Simulation summary

Q: What does MEAM (force field) give for Pt₇Ni [Fm3̄m, no. 225] (+1% biaxial strain in the (001) plane)?
A: The ΔE vs. the undeformed cell is 2.151 meV/atom and the average in-plane normal stress (+ tensile, − compressive) is 2.300 GPa.

Q: What does PET-OMAD-S (machine-learned potential) give for MgLa₂N₂ [Fmmm, no. 69]?
A: The atomic volume is 19 Å³ per atom.

Q: What does HSE give for Ta₂Ti₃Ni [R3̄m, no. 166]?
A: The theoretical band gap is 0.0 eV.

Task: estimate the r²SCAN result for TiFe₂Co₂Au [Imm2, no. 44] (remark: doubtful).
Answer: atomic volume 13 Å³ per atom

Q: What does DD-RSH-CAM give for NaLiSc₂Se₄ [I4̄, no. 82]?
A: The theoretical minimum vertical band gap is 4.637 eV.

Q: What does r²SCAN give for HfTiGa₂Sb₂ [Imma, no. 74]?
A: The atomic volume is 20 Å³ per atom.

Task: estimate the PET-OMat-S (machine-learned potential) result for Sr₄CaTe₅ [I4/mmm, no. 139] (remark: without LO-TO splitting).
Answer: top zone-centre optical mode 166 cm^-1

Task: estimate the PET-OMat-S (machine-learned potential) result for ZrV₃P₂ [I4mm, no. 107].
Answer: B_0 176 GPa

Q: What does r²SCAN give for ZnCdN12 [P1]?
A: The static dielectric constant κ is 6.

Task: estimate the GGA-PBEsol result for La₂N [P3̄m1, no. 164].
Answer: C13 16.86 GPa, C33 62.21 GPa, C44 1.68 GPa, Drude plasma energy ħω_p averaged over directions 3.609 eV, in-plane Drude plasma frequency 3.894 eV and unscreened plasma frequency along c 2.959 eV

Q: What does GGA-PBEsol give for CsGaSe2 [C2/c] (at 0.5 GPa)?
A: The theoretical minimum vertical band gap is 2.565 eV.

Task: estimate the GGA-PBEsol result for Y₄Pd₃PtBi₄ [P4̄3m, no. 215].
Answer: polycrystalline longitudinal elastic wave velocity v_l 3.907 km/s, polycrystalline shear wave velocity 2.105 km/s and Θ_D (elastic) 241.5 K

Q: What does PET-OMAD-S (machine-learned potential) give for Cu₂TlInSe₄ [I4̄, no. 82]?
A: The enthalpy of formation is -0.3 eV atom⁻¹.

Task: estimate the AM05 result for AsInO₃ [Pna2₁, no. 33].
Answer: effective mass of electrons 0.97 m0

Q: What does AM05 give for hexagonal GaN?
A: The atomic volume is 11 Å³ per atom.
Experimentally, it has a volume of 11.52 Å³/atom (diffraction).

Q: What does GGA-PBEsol give for RbLiTiF₆ [P312, no. 149] (remark: without LO-TO splitting)?
A: The top zone-centre optical mode is 598 cm^-1.